r2SCAN gives Ga₂Mo (P6₂22) ((0001)-plane biaxial strain: -0.75%) an atomic volume of 18 Å3/atom.
r2SCAN predicts that Au₅CaGe₂ (Immm) has a formation energy per atom of -0.3 eV/atom.
LDA predicts that a freestanding sheet of SnZrS₂Se₂ has a density of states within about 0.2 eV of the Fermi energy of 0.155 states/eV per atom.
r2SCAN predicts that B20 manganese monosilicide (P2₁3) ((110)-plane biaxial strain: -0.5%) has a total magnetic moment per atom of 1.0 μB per atom. When unstrained MnSi (cubic B20, P213) is measured, the saturation moment per atom is 0.2 μB (single crystal, SQUID magnetometry).
OFR2 predicts that PtVTi₂N (P4/mmm) has a formation energy per atom of -1.2 eV/atom.
LDA predicts that SnC (P63mc) (+1.6% uniaxial strain along [11-20], other dimensions held) has a CBM effective mass of 0.09 m0.
CHGNet 0.3.0 (machine-learned potential) gives potassium lanthanum sulfide (R3̄m) an elastic stiffness constant C44 of 13.58 GPa, a νH of 0.337, a longitudinal wave velocity of the polycrystalline aggregate of 3.912 km s⁻¹, a polycrystalline shear wave velocity of 1.942 km s⁻¹ and a Debye temperature derived from elastic moduli of 210.1 K.
r2SCAN gives AmOCl (P4/nmm) (+1.5% uniaxial strain along [110]) (remark: doubtful) a density of states within about 0.2 eV of the Fermi energy of 0.669 states/eV per atom and a spin polarization P close to the Fermi level of 100 %.
RPA@r2SCAN gives NbAu4 (R-3m) a formation energy per atom of 0.0 eV/atom.
PET-MAD-S 1.6+D3(BJ) (machine-learned potential) gives KFr₂I₃ (P3̄m1) (ordered P3m1 structure with 17% unlike-atom pairs) a formation energy per atom of -1.9 eV/atom.
r2SCAN predicts that Mo₄SiC₂P (P6̄m2) has a density of states within about 0.2 eV of the Fermi energy of 0.610 states/eV per atom.
r2SCAN gives Ga₃NiLa (I4mm) a lattice constant a of 4.275 Å, a unit-cell parameter c of 10.23 Å, a ρ of 7.228 g cm⁻³, an average nearest-neighbor distance of 2.537 Å, a minimum distance from Ga to its nearest neighbors of 2.362 Å and a longest Ga–neighbour distance in the first coordination sphere of 2.401 Å.
MACE-MPA-0 (machine-learned potential) predicts that CrV₂Ti (Fm3̄m) has a formation energy per atom of 0.1 eV/atom.
PBEsol gives Ba2IrO4 (I4/mmm) (+1% biaxial strain in the (001) plane) an atomic volume of 15 Å3/atom.
PBEsol predicts that Zn2SnPbW2O12 (P-3) has an atomic volume of 12 Å3/atom.
HSE06 predicts that Pt2ZnSi2 (P-3m1) (at 8 GPa) has a density of states within about 0.2 eV of the Fermi energy of 0.231 states/eV per atom.
PBEsol gives Ir₂HfY (P4/mmm) a density of states within about 0.2 eV of the Fermi energy of 0.676 states/eV per atom and a Fermi velocity averaged over the Fermi surface of 4.143 10⁵ m/s.
PBEsol gives Li₂CP₂ (I4/mmm) (remark: doubtful) an average high-frequency dielectric constant of 8.880 and an orientationally averaged refractive index in the long-wavelength limit of 2.980.
LDA gives hexagonal barium fluoride a CBM effective mass of 0.54 m0.
PET-OMAD-S (machine-learned potential) gives AlCuV (P4/nmm) ((100)-plane biaxial strain: -1%) an atomic volume of 13 Å3/atom.
MACE-MPA-0 (machine-learned potential) predicts that Tl2MnSnTe4 (I-42m) (-2% biaxial strain in the (001) plane) has an E_strained − E_unstrained of 3.079 meV atom⁻¹ and a half-trace of the in-plane stress tensor (compression negative) of -0.729 GPa.
r2SCAN gives Ag₃LaSb₂ (P3̄m1) a calculated direct band gap of 0.709 eV.
v2-sregTM predicts that cadmium metatantalate (C2/m) has a hole effective mass (harmonic mean over directions) of 1.227 m0.
PET-OMat-S (machine-learned potential) gives Sn₂Pb₃MgTe₆ (P3m1) an elastic stiffness constant C44 of 29.69 GPa, a νH of 0.295, a longitudinal wave velocity of the polycrystalline aggregate of 3.041 km s⁻¹, a polycrystalline shear wave velocity of 1.639 km s⁻¹ and a Debye temperature derived from elastic moduli of 169.6 K.
r2SCAN gives AgRb₅As₂ (R3̄m) a Debye temperature derived from elastic moduli of 131.8 K.
PBEsol gives Cr₃Ta₃Ge₂ (R32) a density of states within about 0.2 eV of the Fermi energy of 0.517 states/eV per atom.
PBEsol gives Ta8In (I4/mmm) (remark: doubtful: the cell is unstable against strain in DFT) an elastic stiffness constant C11 of 205.4 GPa, an elastic stiffness constant C12 of 211.9 GPa, an elastic stiffness constant C13 of 153.8 GPa, an elastic stiffness constant C33 of 269.7 GPa and an elastic stiffness constant C44 of 92.91 GPa.
WC gives BiCsS₂ (R3m) a CBM effective mass of 0.22 m0.
PBEsol gives CoAuAgIn (I-4m2) (at 6 GPa) a lattice constant a of 4.500 Å, a unit-cell parameter c of 6.085 Å, a ρ of 12.90 g cm⁻³, an average nearest-neighbor distance of 2.716 Å, a minimum distance from In to its nearest neighbors of 2.716 Å and a longest In–neighbour distance in the first coordination sphere of 3.182 Å.
RPA@r2SCAN gives InHgAsSe (R3m) a formation energy per atom of -0.3 eV/atom.
r2SCAN predicts that La₄O₃ (I4/mmm) ((001)-plane biaxial strain: -1%) has a strain component in the direction normal to (001) of 1.005 %.
PET-MAD-S 1.6 (machine-learned potential) gives mercury dichloride (Fm3̄m) (remark: doubtful: it includes the strain energy of another functional's geometry) an energy difference ΔE with respect to the Pnma phase of 238.3 meV atom⁻¹.